PET-OMat-S (machine-learned potential) gives orthorhombic MnCo5 (#65) a shear modulus (Hill average) of 73.64 GPa, a Young's modulus (Hill average) of 183.3 GPa, a Poisson's ratio (Hill average) of 0.244, a longitudinal speed of sound in a polycrystal of 5.011 km/s, a transverse speed of sound in a polycrystal of 2.915 km/s and an elastic Debye temperature of 430.8 K.

r²SCAN predicts that triclinic ordered MgPbTe0.75S0.25Se (#1) has a formation energy of -0.90 eV/atom.

evGW@r2SCAN predicts that cubic ordered Cd0.75Zn0.25S (#215) has a calculated band gap of 2.67 eV.

r²SCAN gives rhombohedral NbB3 (#166) a volume of 9.0 Å³/atom.

In the lab, ZnMoO4 (P-1) shows a volume of 14.27 Å³/atom (diffraction). PBEsol gives beta-zinc molybdenum oxide a volume of 10.8 Å³/atom.

r²SCAN predicts that IrPd2 (I4/mmm) has a volume of 14.7 Å³/atom.

In the lab, unstrained KBr (Fm-3m) shows a band gap of 7.4 eV. DD-RSH-CAM predicts that rock-salt KBr (Fm-3m) (+1.5% uniaxial strain along [111]) has a calculated band gap of 7.61 eV.

BLYP gives tetragonal CaNiSb2 (#129) a density of states within about 0.2 eV of the Fermi level of 0.503 states/eV per atom.

rVV10 predicts that EuOI (P4/nmm) has a net magnetic moment of 2.00 μB/atom.

HSE06 predicts that cubic MnCo7 (#229) has a density of states within about 0.2 eV of the Fermi level of 0.391 states/eV per atom, a spin polarisation near the Fermi level of -45.26 % and a largest spin moment on one atom of 3.923 μB.

PBEsol gives monoclinic TiNbS4 (#12) a density of states within about 0.4 eV of the Fermi level of 0.359 states/eV per atom.

r²SCAN gives Sc2Cu6Ge (C2/m) (at 3 GPa) a density of states within about 0.2 eV of the Fermi level of 0.480 states/eV per atom.

PBEsol gives L21 NbCo2Al (-1.5% [001] uniaxial strain, lateral dimensions fixed) a mean distance to the nearest neighbour of 2.539 Å, a shortest distance from Al to its first shell of neighbours of 2.539 Å and a longest distance from Al to its first shell of neighbours of 2.539 Å.

r²SCAN predicts that Y5Ti3N8 (R-3m) (+1.6% uniaxial strain along [1-100]) has a density of states within about 0.4 eV of the Fermi level of 0.284 states/eV per atom, an energy relative to the unstrained cell of 3.350 meV/atom and a uniaxial stress, positive in tension of 5.296 GPa.

PBEsol gives tetragonal In2CS (#122) (+3% uniaxial deformation along [110]) a mean electron effective mass of 0.06 m_e.

HSE06 predicts that monoclinic Sc3CoRh2Pt6 (#12) (-3.6% (001) biaxial strain) has a net magnetic moment of 0.27 μB/atom.

optPBE-vdW gives hexagonal ordered TaRhGa0.5Al0.5 (#187) a volume of 15.5 Å³/atom.

As measured, unstrained PbO2 (β, P42/mnm) has an optical gap of 1.7 eV. optPBE-vdW predicts that tetragonal plumbic oxide (#141) (+2% (100) biaxial strain) has a calculated band gap of 0.00 eV.

As measured, UCuP2 (I4/mmm) has a net moment of 0.245 μB/atom (by magnetic measurements, on a single crystal). HSE06 gives tetragonal UCuP2 (#139) (+3% (001) biaxial strain) a net magnetic moment of 0.51 μB/atom.

PBEsol predicts that hexagonal rhodium monoarsenide (#194) (cell parameters taken from CoAs) has a mean distance to the nearest neighbour of 2.376 Å and a mean distance from the Rh site to its 8 nearest neighbours of 2.401 Å.

PBEsol gives Fe3ZnGe2 (P6/mmm) a net magnetic moment of 0.79 μB/atom.

HSEsol gives monoclinic ordered ScSbSe1.5Te1.5 (#6) (at 2 gigapascals) a calculated band gap of 0.56 eV.

TASK gives Ba3Tl2O6 (I4/mmm) (on the lattice of Ba3In2O6) a density of states within about 0.4 eV of the Fermi level of 0.045 states/eV per atom.

HSE06 gives hexagonal Sb3Se4 (#176) a formation energy of -0.04 eV/atom.

PBEsol gives monoclinic Ba2CaNbO6 (#12) a density of states within about 0.2 eV of the Fermi level of 0.953 states/eV per atom.

PET-OMAD-S (machine-learned potential) predicts that rhombohedral RbYBiH (#160) has a bulk modulus of 15 GPa.

r²SCAN gives monoclinic ordered YZrSe1.5S1.5 (#6) a density of 4.487 g/cm³, a mean distance to the nearest neighbour of 2.673 Å, a lattice constant a of 6.631 Å, a lattice constant b of 6.606 Å, a lattice constant c of 6.699 Å and a β of the conventional cell of 119.0 °.

PBEsol predicts that tetragonal MoCo2Ti (#139) (at 10 gigapascals) has a volume of 12.0 Å³/atom.

M06-SX predicts that monoclinic Rb2PdHg2Cl8 (#12) has a calculated band gap of 4.11 eV.

r²SCAN predicts that Zr2Ta3NbN2 (P4mm) (+0.8% biaxial strain in the (001) plane) has a volume of 15.5 Å³/atom.

BEEF-vdW predicts that rhombohedral KHI2 (#166) has a formation energy of -0.85 eV/atom.

LDA predicts that orthorhombic ordered In0.5Ga0.5S0.5Se0.5 (#31) (+1% (001) biaxial strain) (remark: doubtful: it relaxed to a cell whose proportions differ from the given one's by over 8%) has a mean electron effective mass of 0.21 m_e.